Q: What does DFT (PBEsol) give for monoclinic Mg4ZrTiO8 in C2/m ([001] axis strained by +4.5%, remaining dimensions unchanged)?
A: The strain energy per atom is 20.23 meV per atom and the σ_uniaxial (tensile > 0) is 12.69 GPa.

Task: estimate the DFT (PBE) result for orthorhombic FeCoNi in Imm2.
Answer: near-Fermi-level density of states (DOS, window half-width ≈ 0.2 eV) 1.072 states/eV per atom, average vF 2.534 10⁵ m/s, spin polarization P close to the Fermi level -71.54 % and largest atomic spin magnetic moment 2.535 μ_B

Q: What does DFT-LDA give for a sheet of Sn2Se3Te (on the lattice of Pt2Se3Te)?
A: The near-Fermi-level density of states (DOS, window half-width ≈ 0.2 eV) is 0.241 states/eV per atom.

Q: What does r2SCAN meta-GGA give for monoclinic Cs2Ag4Cl4IBr in Pm (-2.4% uniaxial deformation along [001])?
A: The computed lowest direct bandgap is 2.600 eV.

Task: estimate the PET-OMAD-S (machine-learned potential) result for monoclinic Sn6SSe2Te3 in C2/m.
Answer: bulk modulus B 48 GPa

Q: What does DFT (PBE) give for trigonal copper gallium disulfide (CuGaS2) in P3m1 (-2% (10-10) biaxial strain)?
A: The V/N is 19.1 Å^3/atom.
Experimentally, unstrained CuGaS2 (I-42d) has a volume of 18.72 Å³/atom (diffraction).

Task: estimate the GFN1-xTB (tight binding) result for InGaAlP3 in P3m1 (+2% biaxial strain in the (0001) plane).
Answer: strain energy per atom 7.435 meV per atom and average in-plane stress (tensile positive) 2.549 GPa

Q: What does DFT (PBE) give for Ti in Im-3m (remark: doubtful: the cell is unstable against strain in DFT)?
A: The C11 is 94.89 GPa, the C12 is 114.9 GPa and the C44 is 39.05 GPa.

Task: estimate the DFT-LDA result for orthorhombic LiLaCdSb2 in Pmmm (under 5 GPa).
Answer: near-Fermi-level density of states (DOS, window half-width ≈ 0.2 eV) 0.371 states/eV per atom

Task: estimate the DFT (PBEsol) result for monoclinic Pb6SSe3Te2 in Pm (+1.5% uniaxial deformation along [001]).
Answer: distance from Se to its farthest first-shell neighbor 3.098 Å and mean ε_trans -0.520 %

Q: What does DFT (PBE) give for monoclinic AlIn5P6 in Cm?
A: The V/N is 25.3 Å^3/atom.

Q: What does DFT (PBEsol) give for InGa4N5 in R3m (-1.5% biaxial strain in the (0001) plane)?
A: The orientationally averaged effective hole mass (harmonic average) is 0.401 mₑ, the strain energy per atom is 6.244 meV per atom and the average in-plane stress (tensile positive) is -5.599 GPa.